r²SCAN+rVV10 gives Pt2ZnAl in I4/mmm an incompressibility of 213 GPa.
r2SCAN predicts that Sc4Nb4F27 in P-1 has a D_calc of 3.55 g/cm^3 and a cohesive energy of 5.54 eV atom⁻¹.
r²SCAN+D4 gives LiPtTe in P-3m1 a net magnetic moment μ of 0.00 μB per atom.
r2SCAN predicts that a (10-11) slab of Ti7N8 in R3m has a surface energy of 1.33 J m⁻².
r2SCAN gives IrO3 in R-3c a ΔE_f of -0.61 eV atom⁻¹.
r²SCAN+rVV10 gives the (0001) surface of CoZn3 in P63/mmc a WF of 4.59 eV.
r²SCAN+U predicts that the (112) surface of CuAl2O4 in P4122 has a surface energy of 1.55 J m⁻².
r2SCAN gives Nb2Fe2CoSi in Cmcm an incompressibility of 188 GPa.
r2SCAN gives Lu2Sc4ReN8 in C2/m a G of 140 GPa and a Young's modulus of 337 GPa.
r2SCAN gives Mg8TiHg7 in Pmm2 an incompressibility of 58 GPa.
r2SCAN gives K3Al12O4N10 in P-42m a D_calc of 2.32 g/cm^3, a decomposition energy (negative if stable) of 124 meV atom⁻¹, a cohesive energy of 5.39 eV atom⁻¹ and a N(E_F) of 0.11 per eV per atom.
HSE06 predicts that PbHf15O32 in P1 has a computed band-gap energy (incl. SOC) of 3.95 eV.
r2SCAN gives BaTiN2 in P2_1/c a V/N of 18.0 Å³/atom.
r2SCAN gives V2Tc2CoSi in P-3m1 a V/N of 12.7 Å³/atom.
r2SCAN gives a (210) slab of NiZnAs in F-43m a r2SCAN-calculated energy of nondissociative adsorption of H2 of -0.29 eV.
r2SCAN predicts that La3Ga3Ir2O12 in Ia-3d has a net magnetic moment μ of 0.00 μB per atom.
r2SCAN gives FeNi2Rh in P4/mmm a net magnetic moment μ of 1.38 μB per atom.
r2SCAN gives YHf2Re6 in Cmcm a ΔE_f of -0.36 eV atom⁻¹.
r2SCAN gives Zn19S18 in P-4m2 a D_calc of 4.09 g/cm^3, a decomposition energy (negative if stable) of 29 meV atom⁻¹ and a cohesive energy of 3.12 eV atom⁻¹.
r2SCAN predicts that a (110) slab of ScZrFe4 in F-43m has a surface energy of 2.38 J m⁻².
r2SCAN gives Rb3La2AuS4 in R-3m a D_calc of 4.41 g/cm^3 and a cohesive energy of 4.31 eV atom⁻¹.
G0W0@HSE06 gives ThAgAsO in P4/nmm (start: HSE06) a smallest direct quasiparticle gap from G0W0 on top of HSE06 of 0.88 eV and a smallest vertical gap relative to the band gap E_g, both from HSE06-based G₀W₀ of 0.32 eV.
r2SCAN gives a neutral strontium vacancy in SrSnTe2 in Pmn2_1 (Sr-rich) a formation energy E_f of 4.90 eV.
r2SCAN gives FrRu2P2 in P4/nmm an incompressibility of 47 GPa.
r2SCAN predicts that a (130) slab of Sr2SbO2(PO4) in Cmc2_1 has a semilocal ionization energy of 5.13 eV and a depth of the conduction band minimum below the vacuum level in semilocal DFT of 1.91 eV.
r2SCAN predicts that NaLaO(SO4) in P2_1/c has a V/N of 13.2 Å³/atom.
r2SCAN gives a (311) slab of Sc2RuGa in Fm-3m a surface energy of 1.69 J m⁻².
r2SCAN predicts that a (010) slab of Sr15Be(O2)16 in Cm (remark: perhaps lowered by a distortion) has a surface energy of 1.13 J m⁻².
r2SCAN gives Ac2HfO5 in Pnma a net magnetic moment μ of 0.00 μB per atom.
HSE06 predicts that MgIn4ON4 in Cmc2_1 has a computed smallest direct gap of 0.96 eV and a computed band-gap energy (incl. SOC) of 0.97 eV.
r²SCAN+rVV10 predicts that RbNa2In(PO4)2 in P-3 has a D_calc of 3.99 g/cm^3, a decomposition energy (negative if stable) of -5 meV atom⁻¹ and a cohesive energy of 4.95 eV atom⁻¹.
an estimate of Ce³⁺'s light (r²SCAN+U ΔSCF and a learned potential's force constants, scaled to measurement) gives BaMgO2 in P3_121 an estimated E_em (Ce³⁺, 5d→4f) of 3.15 eV.